DFT results

PET-MAD-S 1.6 (machine-learned potential) run on Cd6Zn4SeSTe8 (No. 1) finished: shear modulus (Hill average) = 17.39 GPa, Young's modulus (Hill average) = 46.07 GPa, highest zone-centre vibration of the computed cell = 275.2 cm⁻¹, energy of mixing from Zn2Cd3SeTe4 and Zn2Cd3STe4 in the Cm structure = 0.201 meV/atom, Poisson's ratio (Hill average) = 0.325, longitudinal speed of sound in a polycrystal = 3.460 km/s
MACE-MPA-0 (machine-learned potential) run on TiNiAl2 (Cmcm) finished: shear modulus (Hill average) = 51.04 GPa, Young's modulus (Hill average) = 132.9 GPa, Poisson's ratio (Hill average) = 0.302, longitudinal speed of sound in a polycrystal = 6.243 km/s, transverse speed of sound in a polycrystal = 3.327 km/s, elastic Debye temperature = 454.3 K
PET-OMat-S (machine-learned potential) run on SnPbSSe (No. 8) finished: shear modulus (Hill average) = 15.65 GPa, Young's modulus (Hill average) = 40.67 GPa, Poisson's ratio (Hill average) = 0.299, longitudinal speed of sound in a polycrystal = 2.891 km/s, transverse speed of sound in a polycrystal = 1.546 km/s, elastic Debye temperature = 169.9 K
PBEsol run on Au2Cs4AsP (No. 38) finished: shear modulus (Hill average) = 6.26 GPa, Young's modulus (Hill average) = 16.89 GPa, energy of mixing from Cs2AuAs and Cs2AuP in the Cmcm structure = -0.128 meV/atom, Poisson's ratio (Hill average) = 0.348, longitudinal speed of sound in a polycrystal = 2.067 km/s, transverse speed of sound in a polycrystal = 0.998 km/s
PET-OMat-S (machine-learned potential) run on In5GeSeS3 (Cm) finished: shear modulus (Hill average) = 21.51 GPa, Young's modulus (Hill average) = 54.56 GPa, highest zone-centre vibration of the computed cell = 200.4 cm⁻¹, Poisson's ratio (Hill average) = 0.268, longitudinal speed of sound in a polycrystal = 3.441 km/s, transverse speed of sound in a polycrystal = 1.937 km/s
MACE-MPA-0 (machine-learned potential) run on TiCrMnAl (F-43m) finished: shear modulus (Hill average) = 84.36 GPa, Young's modulus (Hill average) = 206.6 GPa, elastic constant C11 = 222.7 GPa, elastic constant C12 = 76.10 GPa, elastic constant C44 = 92.68 GPa, Poisson's ratio (Hill average) = 0.224
SevenNet-l3i5 (machine-learned potential) run on AlCs2HF4 (No. 123) finished: shear modulus (Hill average) = 13.45 GPa, Young's modulus (Hill average) = 33.60 GPa, elastic constant C11 = 46.62 GPa, elastic constant C12 = 5.42 GPa, elastic constant C13 = 12.97 GPa, elastic constant C33 = 45.19 GPa
r2SCAN run on Mg3Se2Te (Cm) finished: shear modulus (Hill average) = 16.37 GPa, Young's modulus (Hill average) = 43.80 GPa, Poisson's ratio (Hill average) = 0.338, longitudinal speed of sound in a polycrystal = 4.389 km/s, transverse speed of sound in a polycrystal = 2.170 km/s, elastic Debye temperature = 237.3 K
PET-OMAD-S (machine-learned potential) run on Bi3TiBa (No. 194) finished: shear modulus (Hill average) = 15.50 GPa, Young's modulus (Hill average) = 41.72 GPa, elastic constant C11 = 62.54 GPa, elastic constant C12 = 36.43 GPa, elastic constant C13 = 37.27 GPa, elastic constant C33 = 58.48 GPa
PET-OMat-S (machine-learned potential) run on Al3Cu4 (No. 148) finished: shear modulus (Hill average) = 26.01 GPa, Young's modulus (Hill average) = 72.84 GPa, elastic constant C11 = 203.4 GPa, elastic constant C12 = 92.98 GPa, elastic constant C13 = 67.35 GPa, elastic constant C33 = 232.8 GPa
r2SCAN+rVV10 run on NiC2N2S2 (No. 12) finished: shear modulus (Hill average) = 15.64 GPa, Young's modulus (Hill average) = 40.18 GPa, largest spin moment on one atom = 1.460 μB, Poisson's ratio (Hill average) = 0.285 [measured: ordered moment = 1.75 μB (for Ni, at 1.5 K, by neutron diffraction, on a powder)]
PET-OMAD-S (machine-learned potential) run on AlScAgLiSe4 (No. 82) finished: shear modulus (Hill average) = 11.58 GPa, Young's modulus (Hill average) = 31.92 GPa, elastic constant C11 = 55.53 GPa, elastic constant C12 = 40.06 GPa, elastic constant C13 = 37.18 GPa, elastic constant C33 = 53.92 GPa
PET-OMAD-S (machine-learned potential) run on BeMgSi2P4 (No. 82) finished: shear modulus (Hill average) = 43.63 GPa, Young's modulus (Hill average) = 111.6 GPa, elastic constant C11 = 124.1 GPa, elastic constant C12 = 63.00 GPa, elastic constant C13 = 64.68 GPa, elastic constant C33 = 126.1 GPa
EAM (force field) run on CuPd2Zr (No. 59) finished: shear modulus (Hill average) = 21.47 GPa, Young's modulus (Hill average) = 61.59 GPa, Poisson's ratio (Hill average) = 0.435, longitudinal speed of sound in a polycrystal = 4.423 km/s, transverse speed of sound in a polycrystal = 1.504 km/s, elastic Debye temperature = 201.8 K
HSE06 run on SnAl4SiTe2 (No. 82) finished: shear modulus (Hill average) = 29.48 GPa, Young's modulus (Hill average) = 74.42 GPa, energy of mixing from Al2SiTe and Al2SnTe in the I-42d structure = 8.134 meV/atom, Poisson's ratio (Hill average) = 0.262, longitudinal speed of sound in a polycrystal = 4.938 km/s, transverse speed of sound in a polycrystal = 2.803 km/s
PBEsol run on Al5Mn (No. 189) finished: shear modulus (Hill average) = 63.01 GPa, Young's modulus (Hill average) = 161.0 GPa, elastic constant C11 = 206.5 GPa, elastic constant C12 = 102.0 GPa, elastic constant C13 = 60.31 GPa, elastic constant C33 = 226.2 GPa